DFT results

compound; space group; case; measured; theory; remark; highest zone-center phonon [cm-1]
Ga2AlSbAs2; P3m1; -; -; r²SCAN; without LO-TO splitting; 368
gallium aluminum arsenide (GaAl2As3); I-4m2, #119; ε_biax = -1% in the (001) plane; -; GGA-PBE; without LO-TO splitting; 381
GaAlBi2 intermetallic; P-4m2, #115; [100], [001] shear strain component = +3%; -; GGA-PBE; without LO-TO splitting; 272
C (carbon); R-3m, #166; uniaxial strain ε = +1% along [11-20]; unstrained C (diamond, Fd-3m): highest zone-centre phonon = 1332.3 cm⁻¹ (Raman); GFN1-xTB (tight binding); without LO-TO splitting; 1491
AlSb (aluminium antimonide); F-43m, #216; -; highest zone-centre phonon = 319 cm⁻¹ (infrared reststrahlen reflectivity); GGA-PBE; without LO-TO splitting; 304
scandium yttrium aluminum nitride (Sc4YAlN6); C2, #5; -; -; GGA-PBE; without LO-TO splitting; 641
AgCuNiSn intermetallic; F-43m, #216; -; -; PET-OMat-S (machine-learned potential); without LO-TO splitting; 171
strontium titanium tin oxide (Sr2TiSnO6); P4/mmm, #123; pressure: 9 GPa; -; rigid-ion Morse (force field); without LO-TO splitting; 858
hexagonal zinc(II) sulfide; -; -; ZnS (F-43m): highest zone-centre phonon = 277.5 cm⁻¹ (16 K, Raman scattering); GGA-PBEsol; without LO-TO splitting; 337
magnesium zinc oxide (MgZnO2); R3m, #160; ε_biax = -1.5% in the (0001) plane; -; GGA-PBE; without LO-TO splitting; 539
In3PAs2; P63mc; -; -; GFN1-xTB (tight binding); without LO-TO splitting; 340
rock-salt LaSe; Fm-3m; -; -; r²SCAN; without LO-TO splitting; 180